Computed values

Within r2SCAN+rVV10, Zr₂S₂SeTe (P3m1) is found to have a calculated band gap of 0.0 eV.
Within DFT (r2SCAN), Li₃Zr₃Pd₂PtGa₃ (Imm2) (remark: doubtful) is found to have a static permittivity of 25.
HfMoS₃Te (P3m1) (+1.6% (0001) biaxial strain, out-of-plane dimension fixed) was studied in rVV10, where its lowest optical phonon at the zone centre (negative if imaginary) equals 21.06 cm⁻¹.
Within DFT (r2SCAN), In₄Al₂PSb₅ (P3m1) is found to have a volume of 32 Å³ per atom.
Within HSE12s, BaNiGa₂ (R3̄m) is found to have a calculated band gap of 0.0 eV.
GeZr₂S₃Se₃ (P3m1) (-1.5% (101̄0) biaxial strain) was studied in r2SCAN+rVV10, where its lattice constant c equals 17.70 Å, its density equals 4.806 g/cm³, its mean distance to the nearest neighbour equals 2.554 Å, its shortest distance from Se to its first shell of neighbours equals 2.552 Å, its longest distance from Se to its first shell of neighbours equals 2.685 Å and its strain normal to the (10-10) plane equals 0.545 %.
MgCu2SnSe3Te (Cm) was studied in SevenNet-l3i5 (machine-learned potential), where its bulk modulus equals 53 GPa.
Within AM05, Sc₂FeCuCo₄C₂ (I4/mmm) (pressure: 2 GPa) is found to have a density of states within about 0.2 eV of the Fermi level of 0.583 states/eV per atom.
Within DFT (PBEsol), rock-salt NaBr (Fm-3m) (at 3 GPa) is found to have a volume of 23 Å³ per atom. Measurements on NaBr (Fm-3m) at ambient pressure find a volume of 26.65 Å³/atom (305 K, diffraction).
Within DFT (PBEsol), HfB (Cmcm) is found to have a bulk modulus of 206 GPa.
AlScN₂ (C2/m) (-1.5% (100) biaxial strain) was studied in DFT (r2SCAN), where its lattice constant a equals 15.80 Å, its lattice constant b equals 2.987 Å, its lattice constant c equals 5.207 Å, its density equals 4.279 g/cm³, its mean distance to the nearest neighbour equals 2.091 Å and its shortest distance from Al to its first shell of neighbours equals 2.030 Å.
Sr₄MgAg (P4/mmm) (at the lattice parameters of Ca₄MgAg) was studied in DFT (PBEsol), where its resistivity times mean free path, ρλ (along c) equals 19.72 10⁻¹⁶ Ω m².
HgGa₄Sb₄Te (R3m) (+2% axial strain in the [112̄0] direction) was studied in DFT (r2SCAN), where its mean transverse strain equals -0.470 %.
TiW (Fd3̄m) (at the lattice parameters of VW) was studied in DFT (PBEsol), where its density of states within about 0.2 eV of the Fermi level equals 1.367 states/eV per atom and its mean Fermi velocity equals 4.572 10⁵ m/s.
Al₃GaO₄ (P1) was studied in DFT (PBEsol) (remark: without LO-TO splitting), where its top optical phonon equals 732 cm⁻¹.
InAl₃P₂As₂ (P4̄m2) (+2% axial strain in the [110] direction) was studied in mTASK, where its calculated band gap equals 2.4 eV.